Calculated properties

rhombohedral RbNbN2 (R-3m) / DFT (PBE) / volume: 14.8 Å³/atom
orthorhombic LaCr2B6 (Immm) / r2SCAN meta-GGA / volume: 9.5 Å³/atom
CsCl-type PdMg (Pm-3m) / MACE-MPA-0 (machine-learned potential) / volume: 16.1 Å³/atom; vs experimental value: volume = 15.19 Å³/atom (diffraction)
monoclinic Ta2O5 (Cm), +0.8% uniaxial strain along [001] / SevenNet-0 (machine-learned potential) / volume: 13.3 Å³/atom; vs experimental value: unstrained Ta2O5 (Pmmm): volume = 12.73 Å³/atom (diffraction)